[PBEsol0] β-MoSi2 (space group #180): theoretical smallest direct gap = 1.801 eV
[LDA] tetragonal CaMg2H6 (space group #123): theoretical smallest direct gap = 1.932 eV
[DD-r²SCANH] MgZnCd2Te4 (space group Cm), +1.5% biaxial strain in the (010) plane: theoretical smallest direct gap = 2.151 eV
[HSE06+D3(BJ)] monoclinic HfPt2S6 (space group #12): theoretical smallest direct gap = 2.035 eV
[LC-ωPBE] cubic RbPbIrH6 (space group #216): theoretical smallest direct gap = 8.029 eV
[RS-DDH] CsCuGe2 (space group P42/mmc): theoretical smallest direct gap = 1.589 eV
[LAK] BiSbV2O8 (space group P2): theoretical smallest direct gap = 2.877 eV
[HSE06] cubic Cs2NaGaH6 (space group #225), with the lattice vectors of Cs2NaInH6: theoretical smallest direct gap = 2.245 eV
[r2SCAN] B2PAs (space group P-4m2), at 12 GPa: theoretical smallest direct gap = 1.436 eV
[B3LYP+SOC] trigonal Hf2SnS3Se3 (space group #156), (0001) biaxial strain, ε = +3%: theoretical smallest direct gap = 1.739 eV
[GW (G0W0@r²SCAN)] CsK2BiF6 (space group R3): theoretical smallest direct gap = 7.780 eV
[PBEsol] Ba3Sc2Cu2O5S2 (space group I4/mmm): theoretical smallest direct gap = 1.615 eV; vs expt.: band gap = 3.24 eV (powder, diffuse reflectance)
[HSE06] GaAlN2 (space group P4/nmm), +1.5% shear strain between [110] and [001]: theoretical smallest direct gap = 3.596 eV
[HSEsol] orthorhombic Al2In2PAsSb2 (space group #42): theoretical smallest direct gap = 0.915 eV
[HSE06+D3] orthorhombic SBr (space group #41): theoretical smallest direct gap = 3.536 eV
[evGW0@r²SCAN] tetragonal AgIn2PS2 (space group #119): theoretical smallest direct gap = 1.050 eV
[DD-RSH-CAM] monoclinic Ba2LaSbO6 (space group #12), with the lattice vectors of Ba2LaBiO6: theoretical smallest direct gap = 6.693 eV
[r²SCAN+D3(BJ)-ATM] rhombohedral CsNa2LaCl6 (space group #146): theoretical smallest direct gap = 4.979 eV
[r2SCAN] triclinic SrK2SiS3Se (space group #1): theoretical smallest direct gap = 3.597 eV
[rVV10] hexagonal ordered BCl1.5I1.5 (space group #174), at p = 0.5 GPa: theoretical smallest direct gap = 2.558 eV
[PBEsol] rhombohedral YAlO3 (space group #161), with the lattice vectors of BiAlO3: theoretical smallest direct gap = 5.173 eV
[rVV10] rhombohedral Cu2SnBr6 (space group #148), at p = 4 GPa (remark: doubtful: the gap is so narrow that the bands may be crossed or inverted): theoretical smallest direct gap = 0.038 eV
[GFN1-xTB (tight binding)] hexagonal TiO (space group #187) (remark: doubtful: the gap is so narrow that the bands may be crossed or inverted): theoretical smallest direct gap = 0.140 eV
[TASK] tetragonal Li2BaSnO4 (space group #121): theoretical smallest direct gap = 4.388 eV
[DD-r²SCANH] orthorhombic BaO2 (space group #63): theoretical smallest direct gap = 6.106 eV
[r2SCAN] InTaO4 (space group Cmmm), +1.5% biaxial strain in the (001) plane: theoretical smallest direct gap = 2.892 eV
[r²SCAN+rVV10] tetragonal Lu3GaAlN5 (space group #107): theoretical smallest direct gap = 0.435 eV
[HSE06] monoclinic YInSc2Ga2N6 (space group #8): theoretical smallest direct gap = 2.816 eV, hole mass (harmonic mean over directions) = 1.376 m_e, shear modulus (Hill average) = 81.17 GPa, Young's modulus (Hill average) = 204.4 GPa, Poisson's ratio (Hill average) = 0.259, longitudinal speed of sound in a polycrystal = 6.567 km/s
[HSE06] hexagonal GaAl2N3 (space group #186), at p = 16 GPa: theoretical smallest direct gap = 5.143 eV; vs expt.: GaAl2N3 (alloy, P63mc): band gap = 4.87 eV (film, optical transmittance and reflectance)
[LDA] cubic Cs2HfBr6 (space group #225), with the lattice vectors of Cs2HfI6: theoretical smallest direct gap = 3.171 eV
[QSGW] trigonal HfPtS2Se2 (space group #156): theoretical smallest direct gap = 2.016 eV
[GW (G0W0@r²SCAN)] orthorhombic Cd3S2Se (space group #36): theoretical smallest direct gap = 2.009 eV